Calculated properties

| Formula | Symmetry | System | experiment | Functional | Remark | Result |
|---|---|---|---|---|---|---|
| CaB2SiO6 | R-3 | Ga substituting for B, 25% Ga | - | r²SCAN | - | computed largest spacing between adjacent energy levels near the Fermi level 4.951 eV; computed electronic gap between occupied and empty levels 4.951 eV |
| L10 NiFe | #123 | substitutional Sn impurity at the Ni site (Sn_Ni), 6.25% Sn | - | PBEsol+SOC | - | N(E) within ~0.4 eV of EF 0.840 states/eV per atom; net spin magnetization integrated over the cell 49.12 μ_B; maximum local spin moment 2.529 μ_B; largest absolute orbital contribution to an atom's magnetic moment 0.056 μ_B |
| rhombohedral ScTi2VO6 | #146 | neutral Ti self-interstitial (Ti_i), 40-atom cell, from the pure elements | - | LDA | doubtful: it includes the strain energy of another functional's geometry | E_form -0.3 eV |
| monoclinic CsAu2F7 | #15 | (001) surface, 12.6 Å film | - | r²SCAN | - | computed energy gap 2.4 eV |
| hexagonal Mo2CSi | #187 | - | - | r²SCAN | - | cell length a 2.979 Å; c 6.496 Å |
| hexagonal Zr6GeBi2 | #189 | (10-10) surface, 19.8 Å film | - | LDA | - | computed energy gap 0.0 eV |
| monoclinic Cd3HgZn4S8 | #6 | neutral interstitial F (F_i), 32-atom cell, from the pure elements | - | r2SCAN+SOC | - | E_form -1.5 eV |
| WSTe | - | I substituting for S in a sheet, 1 in 12 | - | GGA-PBEsol | doubtful | work function 3.8 eV |
| rhombohedral CdAlSbTe | #160 | - | - | LDA | - | computed largest spacing between adjacent energy levels near the Fermi level 0.765 eV; computed electronic gap between occupied and empty levels 0.765 eV |
| trigonal SnPtS2Te2 | #156 | substitutional As impurity at the S site (As_S) (site 1 of 2), 1 in 8 | - | vdW-DF3-opt1 | doubtful: it includes the strain energy of another functional's geometry | substitutional energy 0.8 eV |
| tetragonal MgCd4O5 | #82 | (100) surface, 3.9 Å film | - | vdW-DF-cx | - | electron affinity (EA) 4.9 eV |
| orthorhombic Ag2SiSeTe2 | #36 | (010) surface, 11.1 Å film | - | r²SCAN | - | electron affinity (EA) 4.2 eV |
| NiAlP | - | (110)-oriented slab, about 12 Å thick (on the ordered crystal's own axes) | - | GGA-PBEsol | - | cell length a 3.838 Å; lattice constant b 5.428 Å; average nearest-neighbor distance ⟨dNN⟩ 2.310 Å; thickness t measured between outermost atomic centres 9.766 Å |
| monoclinic CdZn3O4 | #6 | neutral Cd vacancy defect (Vac_Cd) (site 1 of 2), 32-atom cell | CdZn3O4 (alloy, P63mc): band gap = 2.46 eV (film, near-band-edge luminescence) | HSE | - | computed largest spacing between adjacent energy levels near the Fermi level 1.216 eV; computed electronic gap between occupied and empty levels 0.324 eV; net spin magnetization integrated over the cell 2 μ_B; maximum local spin moment 0.615 μ_B |
| MgPd5Ag4 | P4/mmm | (110) surface, 6.7 Å film | - | EAM (force field) | doubtful: the cells may differ in a second way, such as a distortion that only some of them made, so their differences needn't come from the stated change | surface energy per unit area 1.1 J/m^2 |
| orthorhombic SnO2 | #62 | - | SnO2 (rutile, P42/mnm): band gap = 3.54 eV (298 K, direct) | PBEsol+D3 | - | computed minimum direct band gap 1.595 eV |
| La2AgCu | - | (110)-oriented slab, about 8 Å thick, with Au for the outermost Ag | - | GGA-PBEsol | - | work function 3.0 eV |
| monoclinic BaCu2Si | #12 | - | - | SevenNet-l3i5 (machine-learned potential) | - | isotropic shear modulus μ (Hill approximation) 22.84 GPa; Hill-averaged Young's modulus 60.70 GPa; C11 131.5 GPa; C12 48.43 GPa; C13 30.47 GPa; C33 75.97 GPa |
| tetragonal Li2BF5 | #141 | neutral F vacancy defect (Vac_F) (4-fold site), 32-atom cell, from the pure elements | - | r²SCAN | - | E_form 7.4 eV |
| In3GaSe3S | Pmc21 | sheet, 1 layer | - | rVV10 | - | ionization energy 6.1 eV |
| ZrPtZnIn | F-43m | (110) surface, 9.3 Å film | - | r²SCAN | - | computed energy gap 0.0 eV |
| monoclinic SrZrGe2O7 | #5 | substitutional Al impurity at the Ge site (Al_Ge), 1 in 6 | - | r²SCAN | - | net spin magnetization integrated over the cell 1 μ_B; maximum local spin moment 0.665 μ_B |
| Ba2Ag4SnGe3 | P-4m2 | - | - | r2SCAN+SOC | - | N(E) within ~0.4 eV of EF 0.468 states/eV per atom |
| monoclinic Ca3LaPt8 | #8 | - | - | GGA-PBEsol | - | N(E) within ~0.4 eV of EF 0.594 states/eV per atom |
| rhombohedral CoPt3Cu3 | #160 | (11-20) surface, 5.3 Å film | - | LDA | doubtful: it includes the strain energy of another functional's geometry | surface energy per unit area 2.6 J/m^2 |
| cubic Ca3Cu4Ga4 | #217 | - | - | r2SCAN+D4 | - | average volume per atom 19 Å3/atom |
| tetragonal Ru4CuAl5 | #83 | - | - | SevenNet-0 (machine-learned potential) | - | C44 58.37 GPa; Poisson's ratio from the Hill-averaged bulk and shear moduli 0.354; longitudinal sound velocity vl (polycrystalline) 5.562 km s⁻¹; speed of sound (shear waves, polycrystal) 2.643 km s⁻¹; Debye temperature (elastic) 373.0 K |
| tetragonal TiAgAl2 | #123 | neutral Ti on the Ag site (Ti_Ag), 32-atom cell, from the pure elements | - | HSE | doubtful: it includes the strain energy of another functional's geometry | E_form 0.2 eV |
| tetragonal TiVC | #122 | (110) surface, 7.3 Å film | - | WC | - | DOS spin polarization near EF 22.45 %; maximum local spin moment 1.685 μ_B |
| BaMgAsH | P3m1 | S substituting for As, 1 in 9 | - | r²SCAN | - | computed largest spacing between adjacent energy levels near the Fermi level 2.121 eV; computed electronic gap between occupied and empty levels 0.000 eV |
| tetragonal Mg2ZnO3 | #131 | substitutional Li impurity at the Zn site (Li_Zn), 1 in 4 | - | LDA | - | net spin magnetization integrated over the cell 0.999 μ_B; maximum local spin moment 0.133 μ_B |
| BeZn3S2Se2 | Cmm2 | neutral Se vacancy, 32-atom cell, from the pure elements | - | SevenNet-l3i5+D3(BJ) (machine-learned potential) | - | E_form 3.5 eV |